First-principles data

We ran PBE+U on LuEu2Rh3Si8 (Immm) and found that its max. atomic spin moment ms is 6.670 Bohr magnetons.

We ran GGA-PBEsol on MnBO3 (R-3, #148) and found that its max. atomic spin moment ms is 3.844 Bohr magnetons.

We ran HSE on an atomically thin sheet of tin chromium telluride SnCrTe3 and found that its max. atomic spin moment ms is 3.314 Bohr magnetons.

When the strontium lanthanum manganese oxide Sr2LaMn3O9 (C2/m, #12) is calculated with r²SCAN, the max. atomic spin moment ms is 3.250 Bohr magnetons.

We ran r2SCAN0 on the lithium chromium oxide LiCr3O8 (Pnnm, #58) (remark: not the ground state) and found that its max. atomic spin moment ms is 2.430 Bohr magnetons.

We ran GGA-PBE on the manganese chloride MnCl2 (C2/m, #12) and found that its max. atomic spin moment ms is 4.332 Bohr magnetons.

When the tantalum cobalt nickel boride Ta3Co2NiB (Fd-3m, #227) is calculated with GGA-PBE, the max. atomic spin moment ms is 0.000 Bohr magnetons.

We ran r²SCAN on the barium vanadium rhodium oxide Ba3VRh2O9 (P63/mmc, #194) and found that its max. atomic spin moment ms is 0.310 Bohr magnetons.

We ran DFT-LDA on the titanium vanadium oxide TiVO3 (R3c, #161) and found that its max. atomic spin moment ms is 1.337 Bohr magnetons.

We ran r²SCAN on the lutetium molybdenum iron oxide LuMo2FeO8 (P1, #1) and found that its max. atomic spin moment ms is 3.660 Bohr magnetons.

We ran r²SCAN on the strontium chromium oxide SrCr3O6 (C2/m, #12) and found that its max. atomic spin moment ms is 2.810 Bohr magnetons.

We ran r²SCAN on the barium strontium manganese oxide BaSrMn2O6 (P-6m2, #187) (-1.2% uniaxial strain along [1-100]) (remark: not the ground state) and found that its max. atomic spin moment ms is 2.805 Bohr magnetons, its elastic strain energy is 1.013 meV per atom and its uniaxial stress (tension positive) is -1.809 GPa.

When pyrolusite (MnO2) (+1.2% biaxial strain in the (001) plane) is calculated with HSE, the max. atomic spin moment ms is 2.522 Bohr magnetons. In experiments on unstrained MnO2 (P42/mnm), the ordered moment is 2.34 μB (for Mn).

We ran r²SCAN on Tl3VF8 (Cmcm) and found that its max. atomic spin moment ms is 0.000 Bohr magnetons.

When FePS3 (C2/m, #12) (+1.2% biaxial strain in the (001) plane) is calculated with DFT-LDA (remark: not the ground state; doubtful: it relaxed to a cell whose proportions differ from the given one's by over 8%), the max. atomic spin moment ms is 0.000 Bohr magnetons and the mean in-plane stress σ∥ (positive = tensile) is 2.067 GPa. Measurements on unstrained FePS3 (monoclinic layered, C2/m) find an ordered moment of 4.52 μB (single crystal, for Fe, 2 K, single-crystal neutron diffraction).

We ran GGA-PBEsol on FePO3 (R3m, #160) (-0.5% biaxial strain in the (0001) plane) and found that its max. atomic spin moment ms is 3.741 Bohr magnetons, its elastic strain energy is 0.709 meV per atom and its mean in-plane stress σ∥ (positive = tensile) is -1.297 GPa.

When ZrVCN (P4/mmm) (on the lattice of ZrNbCN) is calculated with HSE (remark: doubtful), the max. atomic spin moment ms is 1.650 Bohr magnetons.

We ran PBE+U on the cesium rubidium manganese oxide Cs4Rb2Mn2O5 (C2/m, #12) and found that its max. atomic spin moment ms is 4.420 Bohr magnetons.

We ran r²SCAN on Mn2Ag5O6 (P-31m) and found that its max. atomic spin moment ms is 3.570 Bohr magnetons.

When the manganese indium iron oxide MnInFeO4 (Imma, #74) is calculated with r²SCAN, the max. atomic spin moment ms is 4.410 Bohr magnetons.

We ran HSE on the cesium copper vanadium nitride CsCuVN2 (P-4m2, #115) (remark: doubtful) and found that its max. atomic spin moment ms is 1.063 Bohr magnetons.

When the strontium iron fluoride Sr4Fe3F14 (P-62m, #189) is calculated with PBE+U, the max. atomic spin moment ms is 3.770 Bohr magnetons.

We ran PW91 on WMoZn12 (R-3m) (-4.5% biaxial strain in the (0001) plane, other dimensions held) and found that its max. atomic spin moment ms is 0.152 Bohr magnetons, its elastic strain energy is 66.86 meV per atom and its mean in-plane stress σ∥ (positive = tensile) is -15.91 GPa.

We ran MS2 on NaCrO2 (C2/m) (at 4.5 GPa) and found that its max. atomic spin moment ms is 2.767 Bohr magnetons.

When Fe3AsO7 (R3m, #160) (spins ferromagnetic) is calculated with rSCAN, the max. atomic spin moment ms is 4.093 Bohr magnetons.

When intermetallic Cr7Cd2Sn6 (P2/m, #10) is calculated with GGA-PBE, the max. atomic spin moment ms is 3.090 Bohr magnetons.

We ran PBE+U on the europium indium arsenide EuIn2As2 (P63/mmc, #194) and found that its max. atomic spin moment ms is 6.740 Bohr magnetons.

We ran r²SCAN on the iron cobalt chromium oxide FeCo3Cr2O8 (Cm, #8) and found that its max. atomic spin moment ms is 3.970 Bohr magnetons.

We ran SCAN on the lanthanum cobalt hafnium oxide La2CoHfO6 (P4/mmm, #123) (remark: doubtful) and found that its max. atomic spin moment ms is 0.982 Bohr magnetons.

When the barium cobalt palladium arsenide BaCoPdAs2 (I-4m2, #119) is calculated with GGA-PBEsol (remark: not the ground state; doubtful), the max. atomic spin moment ms is 1.100 Bohr magnetons.

We ran GGA-PBE on the zirconium vanadium iron phosphide Zr2V3Fe9P7 (P-6, #174) and found that its max. atomic spin moment ms is 2.010 Bohr magnetons.

We ran GGA-PBE on CoSi2 (P6/mmm) (remark: doubtful) and found that its max. atomic spin moment ms is 0.078 Bohr magnetons.